Computed values

- MgCd₃Zn₄O₈ (Pm), +1.5% uniaxial strain along [001]: B3LYP calculated min. direct gap 2.174 eV
- MgScGaSnN₄ (Pm): PBE0 calculated min. direct gap 3.181 eV
- defect chalcopyrite CdGa2Te4 (I-4), +3.6% biaxial strain in the (001) plane, other dimensions held: r2SCAN+D3(BJ) calculated min. direct gap 1.464 eV
- vacancy-ordered double perovskite cesium chloroplatinate (Fm3̄m), +1% uniaxial strain along [111]: GW (G0W0 from PBE) calculated min. direct gap 4.387 eV; vs measured: unstrained Cs2PtCl6 (Fm-3m): optical gap 2.16 eV (powder)
- Mg₂ZnO₃ (I4/mmm), -0.8% biaxial strain in the (001) plane: optB88-vdW calculated min. direct gap 3.337 eV
- 15R-silicon carbide: PBE calculated min. direct gap 3.246 eV; vs measured: SiC (cubic, F-43m): smallest direct gap 6.0 eV (300 K)
- NaBiO₂ (P6₃/mmc), on the lattice of AgBiO2: HSEsol calculated min. direct gap 2.673 eV
- HfSnS₄ (P2₁/m): PBE+U calculated min. direct gap 0.610 eV